orthorhombic HgMg3S2Se2 (Pmm2, No. 25)
functional: HSE06@PBE
theoretical maximum gap around the Fermi energy: 2.215 eV
theoretical ε(lowest unoccupied) − ε(highest occupied): 2.215 eV

monoclinic Sc2GaAlO6 (scandium gallium aluminum oxide) (Cm, No. 8)
functional: DFT-PBEsol
theoretical maximum gap around the Fermi energy: 2.874 eV
theoretical ε(lowest unoccupied) − ε(highest occupied): 2.874 eV

GaP (R-3m), neutral P vacancy, 28-atom cell
functional: DFT-PBE
theoretical maximum gap around the Fermi energy: 0.537 eV
theoretical ε(lowest unoccupied) − ε(highest occupied): 0.000 eV
lab value: undoped GaP (phase not stated): band gap 2.2 eV (indirect, at 0 or 4 K)

tetragonal YSi2TaO8 (I-4m2, No. 119), neutral vacant silicon site (Va(Si)) (site 1 of 2), 36-atom cell
functional: DFT-r2SCAN
theoretical maximum gap around the Fermi energy: 2.213 eV
theoretical ε(lowest unoccupied) − ε(highest occupied): 1.157 eV

KMgP (P4/nmm)
functional: DFT-PBE
theoretical maximum gap around the Fermi energy: 1.856 eV
theoretical ε(lowest unoccupied) − ε(highest occupied): 1.856 eV

fluorite-type SrCl2 (Fm-3m)
functional: DFT-PBE
theoretical maximum gap around the Fermi energy: 5.223 eV
theoretical ε(lowest unoccupied) − ε(highest occupied): 5.223 eV
lab value: band gap 7.5 eV (Cl K and L2)

tetragonal ordered Sn0.5Si0.5O2 (I41/amd, No. 141)
functional: DFT-PBE
theoretical maximum gap around the Fermi energy: 1.935 eV
theoretical ε(lowest unoccupied) − ε(highest occupied): 1.935 eV

CdZnS2 (P3m1)
functional: PBE0@PBE
theoretical maximum gap around the Fermi energy: 3.285 eV
theoretical ε(lowest unoccupied) − ε(highest occupied): 3.285 eV

orthorhombic ordered Sn0.25Si0.75 (Pmn21, No. 31)
functional: PBEsol0
theoretical maximum gap around the Fermi energy: 1.302 eV
theoretical ε(lowest unoccupied) − ε(highest occupied): 1.302 eV

rhombohedral ordered SnS1.75Se0.25 (R3m, No. 160)
functional: HSE06@PBE
theoretical maximum gap around the Fermi energy: 1.672 eV
theoretical ε(lowest unoccupied) − ε(highest occupied): 1.672 eV

rutile-type silicon(IV) oxide, boron dopant on a silicon site (B(Si)), 1 in 8
functional: DFT-PBE
theoretical maximum gap around the Fermi energy: 5.161 eV
theoretical ε(lowest unoccupied) − ε(highest occupied): 0.000 eV
lab value: undoped SiO2 (P42/mnm): optical gap 8.75 eV (single crystal, 290 K, optical absorption threshold)

β-trisilicon tetranitride (P63/m, No. 176), carbon dopant on a nitrogen site (C(N)) (site 1 of 2), 1 in 16
functional: PBE0
remark: doubtful
theoretical maximum gap around the Fermi energy: 2.572 eV
lab value: undoped Si3N4 (amorphous): band gap 5.0 eV (stoichiometric)

HfSnPtSe6 (P3m1)
functional: DFT-HSE06
theoretical maximum gap around the Fermi energy: 0.599 eV
theoretical ε(lowest unoccupied) − ε(highest occupied): 0.599 eV

W2Mo2S7Se (Cm), Cl substituting for S (site 4 of 7), 1 in 14
functional: DFT-r2SCAN
theoretical maximum gap around the Fermi energy: 0.662 eV
theoretical ε(lowest unoccupied) − ε(highest occupied): 0.000 eV

monoclinic VPO5 (oxovanadium(V) phosphate) (C2/m, No. 12)
functional: DFT-PBEsol
theoretical maximum gap around the Fermi energy: 1.721 eV
theoretical ε(lowest unoccupied) − ε(highest occupied): 1.721 eV

KBe2BO3F2 (R32), neutral K vacancy, 36-atom cell
functional: r²SCAN+D3(BJ)
theoretical maximum gap around the Fermi energy: 7.160 eV
theoretical ε(lowest unoccupied) − ε(highest occupied): 0.000 eV
lab value: undoped KBe2BO3F2 (R32): optical gap 9.7 eV (7 K, lowest)

monoclinic ordered Ge0.3Si0.7 (Cm, No. 8), neutral germanium-on-silicon antisite defect (Ge(Si)) (site 7 of 7), 30-atom cell
functional: HSE06@PBE
theoretical maximum gap around the Fermi energy: 1.208 eV
theoretical ε(lowest unoccupied) − ε(highest occupied): 1.208 eV
lab value: Ge0.3Si0.7 (alloy, amorphous): optical gap 1.55 eV (film, hydrogenated (a-Si1-xGex:H), glow discharge)

rhombohedral Be3ZnTe4 (beryllium zinc telluride) (R3m, No. 160)
functional: PBE0
theoretical maximum gap around the Fermi energy: 3.085 eV
theoretical ε(lowest unoccupied) − ε(highest occupied): 3.085 eV

orthorhombic ordered Sn0.75Ge0.25O2 (Immm, No. 71)
functional: PW91
theoretical maximum gap around the Fermi energy: 0.624 eV
theoretical ε(lowest unoccupied) − ε(highest occupied): 0.624 eV

tetragonal ordered Hf0.75Zr0.25O2 (I-42m, No. 121), neutral zirconium-on-hafnium antisite defect (Zr(Hf)) (site 2 of 2), 48-atom cell
functional: PBE0
theoretical maximum gap around the Fermi energy: 6.852 eV
theoretical ε(lowest unoccupied) − ε(highest occupied): 6.852 eV

trigonal ordered Cd0.5Zn0.5Se (P3m1, No. 156)
functional: RPBE
theoretical maximum gap around the Fermi energy: 1.103 eV
theoretical ε(lowest unoccupied) − ε(highest occupied): 1.103 eV
lab value: Cd0.5Zn0.5Se (alloy, F-43m): band gap 2.1 eV (experimental value quoted from Adachi's 2009 compilation)

GeBi2Sb2S7 (P3m1), neutral H interstitial, 36-atom cell
functional: DFT-HSE06
theoretical maximum gap around the Fermi energy: 0.693 eV
theoretical ε(lowest unoccupied) − ε(highest occupied): 0.000 eV

trigonal MoWS2Se2 (P3m1, No. 156)
functional: PBE+D3(BJ)
theoretical maximum gap around the Fermi energy: 0.494 eV
theoretical ε(lowest unoccupied) − ε(highest occupied): 0.494 eV
lab value: MoWS2Se2 (alloy, P63/mmc): optical gap 1.74 eV (nanostructure, UV-Vis absorbance)

monoclinic AlB2N3 (Cm, No. 8), neutral aluminum-on-boron antisite defect (Al(B)), 36-atom cell
functional: DFT (LDA)
theoretical maximum gap around the Fermi energy: 2.976 eV
theoretical ε(lowest unoccupied) − ε(highest occupied): 2.976 eV

GaAlN2 (R3m), Zn substituting for Ga, 1 in 7
functional: PBEsol+D3(BJ)
theoretical maximum gap around the Fermi energy: 2.454 eV
theoretical ε(lowest unoccupied) − ε(highest occupied): 0.000 eV

tetragonal PbFBr (P4/nmm, No. 129), iodine dopant on a bromine site (I(Br)), 1 in 8
functional: PBE0@PBE
theoretical maximum gap around the Fermi energy: 3.972 eV
theoretical ε(lowest unoccupied) − ε(highest occupied): 3.972 eV

tetragonal SnZn4SiO8 (I-4, No. 82), neutral oxygen self-interstitial (O(i)), 28-atom cell
functional: DFT-r2SCAN
theoretical maximum gap around the Fermi energy: 1.879 eV
theoretical ε(lowest unoccupied) − ε(highest occupied): 1.879 eV

hexagonal ordered GaSe0.5S0.5 (P-6m2, No. 187), silicon dopant on a gallium site (Si(Ga)) (next to 1 Ga and 3 Se), 1 in 16
functional: PBE+D3(BJ)
theoretical maximum gap around the Fermi energy: 0.950 eV
theoretical ε(lowest unoccupied) − ε(highest occupied): 0.000 eV

monoclinic CdZn6O7 (cadmium zinc oxide) (C2/m, No. 12), nitrogen dopant on an oxygen site (N(O)) (site 1 of 4), 7.14% N
functional: r²SCAN+D3(BJ)-ATM
remark: doubtful: the moment doesn't fit the electron count, so bands are partly filled on this k-mesh
theoretical maximum gap around the Fermi energy: 0.882 eV
theoretical ε(lowest unoccupied) − ε(highest occupied): 0.000 eV

rhombohedral ordered PbS0.5Se0.5 (R-3m, No. 166)
functional: HSEsol
theoretical maximum gap around the Fermi energy: 0.853 eV
theoretical ε(lowest unoccupied) − ε(highest occupied): 0.853 eV
lab value: PbS0.5Se0.5 (alloy, Fm-3m): band gap 0.33 eV (300 K)

trigonal ZnMgSSe (P3m1, No. 156), neutral hydrogen interstitial (H(i)), 36-atom cell
functional: DFT-HSE06
theoretical maximum gap around the Fermi energy: 1.597 eV
theoretical ε(lowest unoccupied) − ε(highest occupied): 0.574 eV
net magnetic moment of the simulation cell (spin only): 1 μB
largest atomic spin magnetic moment: 0.187 μB

rhombohedral ordered ZnS0.8Se0.2 (R3m, No. 160), phosphorus dopant on a sulfur site (P(S)) (site 2 of 4), 8.33% P
functional: optB88-vdW
theoretical maximum gap around the Fermi energy: 1.630 eV
theoretical ε(lowest unoccupied) − ε(highest occupied): 0.000 eV